DFT results

- ordered Hf₀.₁₂₅Zr₀.₈₇₅N (#12): MACE-MPA-0 (machine-learned potential) atomic volume 12 Å3/atom
- YNi₂Al₃ (#191): DFT-PBEsol lattice parameter a 8.937 Å, c 4.034 Å, mass density 5.128 g/cc, mean NN distance 2.557 Å, minimum distance from Ni to its nearest neighbors 2.467 Å, longest Ni–neighbour distance in the first coordination sphere 2.474 Å [measured: a = 9.02, c = 4.07 Å (HoNi2.6Ga2.4 type)]
- ordered In₀.₇₅Ga₀.₂₅Sb₀.₂₅As₀.₇₅ (#25), biaxial ε∥ = -1%, (001) plane: DFT (LDA) atomic volume 28 Å3/atom
- Na₂LiNi₃O₆ (#2), biaxial ε∥ = -4.5%, (010) plane: DFT-PBE magnetization M 0.2 μ_B/atom
- GaAl₂P₂As (#8), +3% (001) biaxial strain, out-of-plane dimension fixed: GFN1-xTB (tight binding) energy relative to the unstrained structure 18.63 meV per atom, mean in-plane stress (negative in compression) 4.223 GPa
- Sc₂Se₂Te (#160): SCAN CBM effective mass 0.44 mₑ
- ordered Zr₀.₂₅Hf₀.₅Ti₀.₂₅Si (#25), lattice parameters set to ZrNb₂TiSi₄ values: DFT-PBEsol mean NN distance 2.610 Å, first-shell ⟨d⟩ at the Hf site 2.805 Å
- SrRuO₃ (#140), biaxial ε∥ = -2.4%, (100) plane: MACE-MPA-0 (machine-learned potential) atomic volume 12 Å3/atom [measured: unstrained SrRuO3 (Pnma): volume = 12.08 Å³/atom (diffraction)]
- ordered GeS₀.₂₅Te₀.₇₅ (#6): DFT (LDA) CBM effective mass 0.17 mₑ
- Y₃Si₂F (#115): PET-MAD-S 1.6 (machine-learned potential) formation energy from the elements -1.2 eV per atom
- B20 NiSi: WC electronic DOS in a window of about ±0.2 eV centered on the Fermi energy 0.334 states/eV per atom
- cubic CaF₂, biaxial ε∥ = +2.4%, (001) plane: rev-vdW-DF2 energy relative to the unstrained structure 8.615 meV per atom, mean in-plane stress (negative in compression) 4.021 GPa
- L12 NiPt₃, biaxial ε∥ = -1.2%, (110) plane: DFT-PBE magnetization M 0.0 μ_B/atom
- RbLuSe₂ (#166): DFT-PBE lowest zone-center optical phonon frequency (negative if imaginary) 63.08 cm⁻¹
- InScO₃ (#161): DFT-PBE mass density 5.488 g/cc, mean NN distance 2.091 Å, lattice parameter a 5.459 Å, c 14.62 Å, ⟨d⟩ from the Sc site to its 6 NNs 2.148 Å
- WCrO₆, two-dimensional crystal: DFT-PBEsol (remark: doubtful) work function Φ 7.3 eV
- Li₂BiAsSnS₆ (#143): DFT (LDA) CBM effective mass 0.39 mₑ
- CrSiTe₃, two-dimensional crystal: DFT-PBE conduction band minimum below the vacuum level 4.4 eV
- GaAl₂As₃ (#156), biaxial ε∥ = +2%, (112̄0) plane: HSE06@PBE computed smallest direct gap 1.539 eV
- Ba2LaLi3O7 (Pmmm): vdW-DF2 (remark: doubtful) electronic DOS in a window of about ±0.4 eV centered on the Fermi energy 0.948 states/eV per atom
- ZrIrSi₂ (#31): revPBE (remark: doubtful: it includes the strain energy of another functional's geometry) formation energy from the elements -0.7 eV per atom
- WNbS₄ (#164): PBE+D3(BJ) formation energy from the elements -1.1 eV per atom
- Ga2AlP3 (I-4m2), -0.8% biaxial strain in the (001) plane: DFT-PBE energy relative to the unstrained structure 1.202 meV per atom, mean in-plane stress (negative in compression) -1.083 GPa
- Ge₂TiSiN₄ (#82): DFT-PBE electronic DOS in a window of about ±0.2 eV centered on the Fermi energy 0.123 states/eV per atom